Simulation summary

Compound, Space group, Case, Method, Calculated band gap Eg [eV], measured
Sc2AlB3N6, P31m, -, GW (G0W0 from PBEsol), 3.50, -
Pd3Bi, Pmma, "(100) surface, 11.7 Å film", HSE12, 0.00, -
MnFeGa(110), I4mm, 3.7 Å thick film, r2SCAN, 0.00, -
ordered Cd0.25Hg0.75Se0.75S0.25, R3m, -, r2SCAN, 0.00, -
NiS2, Pnnm, "(100) surface, 4.5 Å film", HSE06, 0.00, "bulk NiS2 (cubic pyrite, Pa-3): band gap 0.3 eV (300 K, optical studies)"
Ru4Ag2Cu5Ni, Cm, -, HSE06, 0.00, -
CoTeI, P2_1/m, "sheet, thickness 1 layer", HSE06, 1.46, -
MgSnZn2O4(010), Cm, 5.0 Å thick film, HSE12, 3.27, -
V2CuGa(010), P2_1/m, 9.4 Å thick film, HSE06, 0.00, -
Au2Bi3, P63/mmc, "(0001) surface, 6.7 Å film", HSE06, 0.00, -
YZr4Ru5(110), P4/mmm, 4.6 Å thick film, r2SCAN, 0.00, -
BiGaO3, Pcca, -, HSE06, 3.12, -
Ga6As3P2Sb, Cm, -, PBE0, 1.51, -
Pd2Al(100), Pnma, 8.1 Å thick film, PBEsol, 0.00, -
TiPt4, -, "(001) film, ca. 14 Å thick, in the ordered crystal's own setting, outermost Pt sites occupied by Ir", PBEsol, 0.00, -
BaGdO2, R-3m, "(11-20) surface, 5.3 Å film", HSE06, 0.00, -